Simulation summary

We ran MACE-MPA-0+D3(BJ) (machine-learned potential) on Ba5CaN2Sb2 in I4/mmm, No. 139 and found that its V/N is 30.8 Å³ per atom.
When Cd3Mg5S5Se3 in Cm, No. 8 is calculated with PBE, the V/N is 25.5 Å³ per atom.
When rock-salt LaN is calculated with PBE, the V/N is 18.7 Å³ per atom. When it is measured, the volume is 18.62 Å³/atom (diffraction).
We ran LDA on IrSe2 in Pa-3 and found that its V/N is 18.1 Å³ per atom. In the lab, IrSe2 (Pnma) shows a volume of 19.35 Å³/atom (diffraction).
When ordered PbSe0.8Te0.2 in C2/m, No. 12 is calculated with PBEsol, the V/N is 29.2 Å³ per atom.
We ran LDA on Sn2SiC in R3m and found that its V/N is 20.5 Å³ per atom.
When Cu4BiAs2PS4 in Pm, No. 6 is calculated with PBEsol, the V/N is 19.5 Å³ per atom.
When ordered Ta1.5Nb0.5O5 in Pm, No. 6 is calculated with SevenNet-0+D3(BJ) (machine-learned potential) (remark: doubtful: it relaxed to a cell whose proportions differ from the given one's by over 8%), the V/N is 16.7 Å³ per atom.
When Ba4HfZrSi4O16 in P4, No. 75 is calculated with SevenNet-0 (machine-learned potential), the V/N is 15.9 Å³ per atom.
When LaLu3O4Cl4 in I4mm, No. 107 is calculated with SevenNet-l3i5 (machine-learned potential) (remark: doubtful: it relaxed to a cell whose proportions differ from the given one's by over 8%), the V/N is 17.5 Å³ per atom.
When Ni2Au3Al3 in P4mm, No. 99 is calculated with r²SCAN, the V/N is 14.5 Å³ per atom.
When K2RbAu3Sb2 in R3m, No. 160 is calculated with r2SCAN+D3(BJ), the V/N is 30.7 Å³ per atom.